DFT results

Task: estimate the r2SCAN result for the (10-10) surface of Sr2Ge [P-62m] (remark: on (10−10), C next to Sr, H to Ge).
Answer: adsorption energy ΔE_ads of CH4 dissociated into neighboring fragments, calculated with r2SCAN -0.29 eV

In experiments on CoSe (P63/mmc), the volume is 15.12 Å³/atom (diffraction).
Task: estimate the PBEsol result for CoSe [R3m].
Answer: average volume per atom 15 Å³/atom